Q: What does HSE06+D3 give for MnB$_{4}$ (manganese tetraboride) (No. 14)?
A: The spin magnetic moment μ$_{S}$ on the manganese atom is 0.83 μ_B.

Task: estimate the PBE+D3 result for D8m pentavanadium trisilicide.
Answer: total magnetic moment per atom 0.0 μB per atom

Q: What does PBE give for Ni$_{12}$LaB$_{6}$ (No. 36)?
A: The spin magnetic moment μ$_{S}$ on the nickel atom is 0.00 μ_B.

Task: estimate the HSE06 with spin-orbit coupling result for BaSrTi2O6 (Fm-3m) (on the r2SCAN structure).
Answer: calculated smallest valence-to-conduction band separation at the same k-point 3.26 eV
Experiment gives BaSrTi2O6 (alloy, Pm-3m) a smallest direct gap of 3.96 eV (film, optical transmittance).

Q: What does RPBE give for K$_{3}$B$_{6}$O$_{10}$Br (No. 160)?
A: The volume is 14 Å³ per atom.
As measured, K3B6O10Br (R3m) has a volume of 13.12 Å³/atom (296 K, diffraction).

Q: What does r2SCAN, Reuss's bound at 300 K give for α-beryllium hydride (No. 72)?
A: The bulk modulus B is 21 GPa.

Q: What does PBE0 give for NdPO$_{4}$ (neodymium phosphate) (No. 14)?
A: The lattice parameter a is 6.408 angstrom, the lattice parameter b is 6.987 angstrom, the c-axis length is 8.139 angstrom and the β angle is 125.93 °.
As measured, it has b = 6.956 Å (powder X-ray diffraction, on the paper's own axes).

Q: What does r2SCAN give for Sn$_{2}$ZnNa$_{2}$S$_{6}$ (No. 43)?
A: The volume is 26 Å³ per atom.
As measured, it has a volume of 25.28 Å³/atom (293 K, diffraction).

Q: What does r2SCAN+D3 give for rhombohedral Bi2Se3 (R-3m)?
A: The volume is 29 Å³ per atom.
Experimentally, it has a volume of 28.38 Å³/atom (diffraction).

Task: estimate the B3LYP result for LaNiO2 (P4/mmm).
Answer: formation energy -2.6 eV/atom

Q: What does HSEsol give for EuK$_{2}$GeSe$_{5}$ (No. 14)?
A: The volume is 28 Å³ per atom.
In the lab, it shows a volume of 29.22 Å³/atom (167 K, diffraction).

Q: What does r2SCAN0 give for LiYF4 (I41/a)?
A: The C$_{33}$ is 179 GPa, the C$_{44}$ is 43.4 GPa and the C$_{66}$ is 25.6 GPa.
In experiments on LiYF4 (I41/a), the C33 is 156 GPa (single crystal), the C44 is 40.9 GPa (single crystal) and the C66 is 17.7 GPa (single crystal).

Task: estimate the HSE06+D3 result for ZnNd$_{2}$BaO$_{5}$ (No. 140) (remark: 4f levels left out).
Answer: calculated smallest valence-to-conduction band separation at the same k-point 4.74 eV

Task: estimate the HSEsol result for hexagonal cadmium sulfide (remark: without LO-TO splitting).
Answer: maximum zone-center phonon frequency (no LO-TO splitting) 306 1/cm
Measurements on CdS (F-43m) find a highest zone-centre phonon of 246 cm⁻¹ (film, 4.1 nm, 100 K, in situ resonant Raman).

Task: estimate the r2SCAN+rVV10 result for MnGeO$_{3}$ (manganese metagermanate) (No. 61).
Answer: volume 12 Å³ per atom
As measured, it has a volume of 12.07 Å³/atom (diffraction).

Task: estimate the PBE result for CaV$_{2}$O$_{6}$ (calcium metavanadate) (No. 12) (remark: it relaxed far from the starting structure).
Answer: volume 16 Å³ per atom

Q: What does PBE+D3 give for double perovskite barium magnesium tungstate (No. 225)?
A: The static dielectric constant is 22.
As measured, it has a static permittivity of 19 (complex perovskite, at microwave frequency).

Q: What does r2SCAN+rVV10 give for Mn2SiO4 (Pnma)?
A: The G (polycrystalline average) is 51.9 GPa, the E (polycrystalline average) is 138 GPa, the isotropic transverse contraction ratio is 0.329, the C$_{11}$ is 165 GPa, the C$_{12}$ is 98.0 GPa and the C$_{13}$ is 91.9 GPa.
Measurements on it find a shear modulus of 54.6 GPa (ultrasonic resonance) and a Poisson's ratio of 0.314 (olivine, single crystal, 298 K, Hill average of single-crystal constants, resonance).

Q: What does PBE+D3 give for hexagonal cerium(III) oxide?
A: The calculated bandgap is 0.0 eV.
As measured, Ce2O3 (P-3m1) has an optical gap of 2.4 eV (at an unstated temperature, on a single crystal).

Task: estimate the optB86b-vdW result for chalcopyrite CuGaTe2 (I-42d).
Answer: G (polycrystalline average) 24.2 GPa, E (polycrystalline average) 62.8 GPa, isotropic transverse contraction ratio 0.296, C$_{11}$ 72.1 GPa, C$_{12}$ 41.4 GPa and C$_{13}$ 40.8 GPa
Experiment gives it a Young's modulus of 60.4 GPa (chalcopyrite, ultrasound).

Task: estimate the r2SCAN+D4 result for AlOCl (aluminum oxychloride) (No. 59).
Answer: formation energy -2.7 eV/atom
Experiment gives it a formation enthalpy of -794.8 kJ/mol, or -2.746 eV/atom (powder, 298 K, solution calorimetry).

Task: estimate the PBEsol result for Fe$_{2}$BaSe$_{3}$ (No. 62).
Answer: speed of sound for longitudinal waves 3.39 km s⁻¹, transverse sound velocity v$_{t}$ 1.86 km s⁻¹ and T$_{D}$ 213 K
Measurements on Fe2BaSe3 (Pnma) find a Debye temperature of 435 K (powder, from Debye-model fit to temperature dependence of 57Fe centre shift, Mössbauer centre shift).

Q: What does LDA give for brucite (magnesium hydroxide) (remark: of the electrons alone, at long wavelengths)?
A: The index of refraction (n) is 1.67 and the birefringence is 0.00875.
When it is measured, the refractive index is 1.559 (brucite, at 589 nm) and the size of the birefringence is 0.02 (brucite, single crystal, at 589 nm).

Q: What does PET-OMAD, harmonic, on a structure that the potential relaxed and DFT didn't give for CdSiP2 (I-42d) (remark: without LO-TO splitting)?
A: The maximum zone-center phonon frequency (no LO-TO splitting) is 472 1/cm.